{"compound": "monoclinic ordered Si0.125Ge0.875", "space_group": "Cm, #8", "system": "+1% biaxial strain in the (010) plane", "method": "r2SCAN", "maximum first-shell bond length around germanium [Å]": 2.490, "strain component in the direction normal to (010) [%]": -0.356}
{"compound": "rhombohedral Sc2Ni2SnS (scandium nickel tin sulfide)", "space_group": "R3m, #160", "method": "PBEsol", "heat of formation [eV per atom]": -0.82}
{"compound": "monoclinic TaWCN", "space_group": "Cm, #8", "method": "rev-vdW-DF2", "electronic DOS g(E_F) [states/eV per atom]": 0.088}
{"compound": "rhombohedral AlBN2", "space_group": "R3m, #160", "system": "-1% biaxial strain in the (0001) plane", "method": "r2SCAN", "strain energy [meV/atom]": 3.493, "mean in-plane stress σ_∥ (positive = tensile) [GPa]": -6.382}
{"compound": "monoclinic ordered Ga0.5Al0.5P", "space_group": "P2/m, #10", "method": "PBEsol", "remark": "doubtful", "mean clamped-ion dielectric constant": 12.43, "long-wavelength index of refraction (isotropic average)": 3.526}
{"compound": "CdCuO2", "space_group": "R3m", "system": "-0.5% uniaxial strain along [0001]", "method": "optB86b-vdW", "remark": "doubtful", "strain energy [meV/atom]": 0.166, "uniaxial stress (+ tensile, − compressive) [GPa]": -0.491}
{"compound": "monoclinic LiLa2TaO6 (lithium lanthanum tantalum oxide)", "space_group": "P2_1/c, #14", "system": "+2% biaxial strain in the (001) plane", "method": "PBEsol", "remark": "doubtful", "orientationally averaged effective hole mass (harmonic average) [m0]": 1.998}
{"compound": "cubic CaSO4", "space_group": "F-43m, #216", "method": "RPBE", "remark": "doubtful", "orientationally averaged effective hole mass (harmonic average) [m0]": 4.101}
{"compound": "CsCl-type LiAg", "space_group": "Pm-3m", "method": "PBEsol", "bulk elastic modulus [GPa]": 50}
{"compound": "CsCl-type ZrRu", "system": "-1.2% biaxial strain in the (001) plane", "method": "PET-OMAD-S (machine-learned potential)", "average volume per atom [Å3/atom]": 16.6, "expt.": "unstrained ZrRu (Pm-3m): volume 17.16 Å³/atom (diffraction)"}
{"compound": "WMoTe4", "space_group": "P-6m2", "system": "-1.6% uniaxial strain along [1-100]", "method": "vdW-DF-cx", "average volume per atom [Å3/atom]": 24.9}
{"compound": "hexagonal Cr3Fe3Bi2 intermetallic", "space_group": "P-6m2, #187", "method": "PBE", "calculated band gap [eV]": 0.00}
{"compound": "Li8VO6", "space_group": "R-3", "system": "+2.25% biaxial strain in the (0001) plane", "method": "PBEsol", "strain component in the direction normal to (0001) [%]": -1.450}
{"compound": "trigonal InGaAlAs3 (indium gallium aluminum arsenide)", "space_group": "P3m1, #156", "system": "-0.75% uniaxial strain along [11-20]", "method": "SevenNet-0 (machine-learned potential)", "strain energy [meV/atom]": 0.289, "uniaxial stress (+ tensile, − compressive) [GPa]": -0.483}
{"compound": "SrAlSnH", "space_group": "P3m1", "method": "GW (G0W0 from PBE)", "calculated band gap [eV]": 1.02}
{"compound": "orthorhombic TaTiSi2 (tantalum titanium silicide)", "space_group": "Cmmm, #65", "system": "on the lattice of HfTiSi2", "method": "r2SCAN", "remark": "doubtful", "electronic DOS in a window of about ±0.2 eV centered on the Fermi energy [states/eV per atom]": 0.504}
{"compound": "YInSnMoS8", "space_group": "I-4m2", "method": "PET-MAD-S 1.6 (machine-learned potential)", "average volume per atom [Å3/atom]": 25.3}
{"compound": "trigonal SnHf3Se2Te6", "space_group": "P3m1, #156", "method": "r2SCAN+rVV10", "remark": "doubtful: it includes the strain energy of another functional's geometry", "heat of formation [eV per atom]": -0.68}
{"compound": "orthorhombic MnSiN2", "space_group": "Pna2_1, #33", "system": "+1% biaxial strain in the (010) plane", "method": "LAK", "net spin moment [μB/atom]": 0.00}
{"compound": "monoclinic Pt2Ni2SiGe3", "space_group": "Pm, #6", "method": "r2SCAN", "electronic DOS in a window of about ±0.2 eV centered on the Fermi energy [states/eV per atom]": 0.352}
{"compound": "Cd4Te3Se", "space_group": "P-43m", "system": "-0.5% biaxial strain in the (111) plane", "method": "bond-order (force field)", "average volume per atom [Å3/atom]": 32.1}
{"compound": "ZrOSe", "space_group": "F-43m", "method": "GW (G0W0 from PBE)", "calculated minimum direct energy gap [eV]": 1.635}
{"compound": "orthorhombic Pb3F5I", "space_group": "Cmc2_1, #36", "method": "PBEsol", "average volume per atom [Å3/atom]": 19.7}
{"compound": "orthorhombic ordered AuGa0.5Al1.5", "space_group": "Pmmm, #47", "system": "at 3 GPa", "method": "PET-OMAD-S (machine-learned potential)", "average volume per atom [Å3/atom]": 18.1}